First-principles data

## CoPd2 (#12)
vdW-DF2 results
net spin moment: 0.8 μB/atom

## TaWSe4 (#51), neutral tungsten monovacancy, 24-atom cell
DFT-r2SCAN results
remark: doubtful: the cells may differ in a second way, such as a distortion that only some of them made, so their differences needn't come from the stated change
DOS near EF (about ±0.4 eV): 0.358 states/eV per atom

## Pd9AgSn2 (#123), copper substituting for palladium (site 2 of 4), 1 in 18
optB88-vdW results
DOS near EF (about ±0.4 eV): 0.667 states/eV per atom

## HfTa2Nb2, film with its surfaces parallel to the (0001) planes, about 10 Å thick (on the ordered crystal's own axes), with V for the outermost Ta
DFT-HSE06 results
DOS near EF (about ±0.2 eV): 0.663 states/eV per atom
spin polarisation in the vicinity of the Fermi level: -15.70 %
maximum site-projected spin moment: 2.344 μ_B

## BiS2 (C2/m), I substituting for S (site 4 of 4), 1 in 24
TASK results
computed width of the largest electronic gap close to EF: 0.806 eV
computed gap between the highest occupied and lowest unoccupied levels: 0.806 eV
experiment: undoped BiS2 (C2/m): optical gap 1.1 eV (at an unstated temperature, by UV-Vis-NIR spectroscopy)

## (010)-oriented LaPd8In2 surface (#2), 6.2 Å film
r²SCAN+SOC results
work function Φ: 4.6 eV

## (010)-oriented CsThS2F surface (#11), 4.2 Å film
DFT-PBEsol results
surface energy γ: 0.5 J/m2

## TiFe2Ga (Fm-3m)
r²SCAN+rVV10 results
remark: doubtful
DOS near EF (about ±0.4 eV): 0.924 states/eV per atom
spin polarisation in the vicinity of the Fermi level: -47.93 %
maximum site-projected spin moment: 2.521 μ_B

## NbRu2Cu (#123), gold substituting for ruthenium, 1 in 16
DFT-PBEsol results
DOS near EF (about ±0.4 eV): 0.815 states/eV per atom

## Pd4Ni2Si7Ge (#8)
DFT-HSE06 results
computed band-gap energy: 0.0 eV

## InGa3As2P2 (#25)
GFN1-xTB (tight binding) results
atomic volume: 24 Å^3/atom

## CaTiPbO5 (#2)
DFT-PBEsol results
ΔHf: -2.3 eV atom⁻¹

## InGaSTe (#160), free-standing 2D crystal, 3 layers
rVV10 results
remark: doubtful: the gap is so narrow that the bands may be inverted
reciprocal of the direction-averaged inverse hole effective mass: 1.579 m₀

## (100)-oriented Pt2GeBi surface (#57), 7.8 Å film
DFT-HSE06 results
work function Φ: 4.3 eV

## Ba2V3O9 (P21), Br substituting for V (site 2 of 3), 1 in 6
AM05 results
computed gap between the highest occupied and lowest unoccupied levels: 0.262 eV

## Li2CuAs (#164), zinc substituting for lithium, 1 in 36
PET-OMAD-S (machine-learned potential) results
energy of substitution: 1.2 eV